Simulation summary

## lithium metatitanate (Li2TiO3) [#15]
r²SCAN results
volume: 9 Å^3/atom

## CaAu2GaGe [#129]
r²SCAN results
volume: 20 Å^3/atom

## Fe2Cu4Al5In3 [C2]
PET-OMat-S (machine-learned potential) results
volume: 16 Å^3/atom

## Ta5Mo4 [#139]
MACE-MPA-0 (machine-learned potential) results
volume: 17 Å^3/atom

## brookite titanium(IV) oxide
Buckingham (force field) results
volume: 11 Å^3/atom
experimental value: volume 10.72 Å³/atom (diffraction)

## CaTa3O8 [#8]
GGA-PBEsol results
volume: 14 Å^3/atom

## Cd3S2Te [P63mc]
r²SCAN results
volume: 28 Å^3/atom

## MnPtSe3S [#6]
r²SCAN+rVV10 results
volume: 21 Å^3/atom

## RuIr4 [#87]
PET-OMAD-S (machine-learned potential) results
volume: 14 Å^3/atom

## AgRhAl4Cu4 [#83]
GGA-PBEsol results
volume: 13 Å^3/atom

## CsRbK2Lu4P4O2 [Amm2]
GGA-PBEsol results
volume: 25 Å^3/atom

## KRhTe2 [R3m]
SevenNet-l3i5 (machine-learned potential) results
volume: 29 Å^3/atom

## Cs3KNa2P3H3 [#146]
HSE results
volume: 29 Å^3/atom

## Ba2Mg6Ge3 [#189]
SevenNet-l3i5 (machine-learned potential) results
volume: 27 Å^3/atom

## NaTeAsO5 [#2]
GGA-PBEsol results
volume: 15 Å^3/atom

## H2HgNCl [#51]
rVV10 results
volume: 15 Å^3/atom